ordered AlAs0.375Sb0.625 in R3m, R3m-ordered, unlike-pair fraction 38% by DFT-r2SCAN → volume 27.0 Å³/atom
MgMoN2 in P63/mmc, +0.5% uniaxial strain along [11-20] by DFT (LDA) → volume 9.4 Å³/atom; vs experiment: unstrained MgMoN2 (P63/mmc): volume = 9.68 Å³/atom (298 K, diffraction)
FePt3 in I4/mmm, -0.75% isotropic strain within the (001) plane by DFT-PBEsol → lattice constant a 3.827 Å, lattice constant c 7.773 Å, density 18.70 g/cm³, mean distance to the nearest neighbour 2.706 Å, shortest distance from Pt to its first shell of neighbours 2.706 Å, longest distance from Pt to its first shell of neighbours 2.727 Å; vs experiment: unstrained FePt3 (isoferroplatinum, Pm-3m): density = 18.41 g/cm³ (calculated from X-ray cell)
HfNi6Ge6 in P6/mmm, -0.75% isotropic strain within the (0001) plane by PBEsol+DMFT → largest lasting moment of a d shell in the paramagnet 0.060 μB, largest instantaneous moment of a d shell 0.984 μB, mass enhancement of the quasiparticles 1.199
ordered GaP0.5As0.5 in Cm, +3% isotropic strain within the (010) plane by DFT-PBEsol → calculated smallest direct gap 0.455 eV; vs experiment: GaP0.5As0.5 (alloy, F-43m): smallest direct gap = 2.04 eV (polycrystal, 1e+17 carriers per cm³, 300 K, electroreflectance)
K4NiPtSe4 in Cm by DFT-PBEsol → mean distance from the K site to its first shell of neighbours 3.370 Å
PdCoNiAuIn6 in Pm by DFT-r2SCAN → density of states within about 0.2 eV of the Fermi level 0.335 states/eV per atom
C26H8F4N4S2 in P21/c by r²SCAN+D3(BJ) → volume 11.5 Å³/atom; vs experiment: volume = 12.05 Å³/atom (298 K, diffraction)
Mo3PtS4Te4 in P2/m by DFT-HSE06 → density of states within about 0.4 eV of the Fermi level 0.278 states/eV per atom
TaNiGa in P-62m by DFT-PBEsol → formation energy -0.36 eV/atom
KInI3 in R-3 by SCAN → volume 44.2 Å³/atom
coesite (silicon(IV) oxide), +1.6% biaxial strain in (010), no Poisson relaxation by DFT-r2SCAN → calculated smallest direct gap 6.446 eV; vs experiment: unstrained SiO2 (P42/mnm): optical gap = 8.75 eV (single crystal, 290 K, optical absorption threshold)
Fe5Pt2 in C2/m, on the lattice of Fe5Co2 by PBEsol+DMFT → largest lasting moment of a d shell in the paramagnet 1.996 μB, largest instantaneous moment of a d shell 2.422 μB
PbZnSe2 in I-42d by DFT (LDA) → volume 24.4 Å³/atom
TaNiB in Cmcm by r²SCAN+rVV10 → density of states within about 0.2 eV of the Fermi level 0.322 states/eV per atom
36H-carborundum, +1% biaxial strain in (0001), no Poisson relaxation by DFT-PBEsol → energy relative to the unstrained cell 3.839 meV/atom, mean in-plane stress, positive in tension 5.824 GPa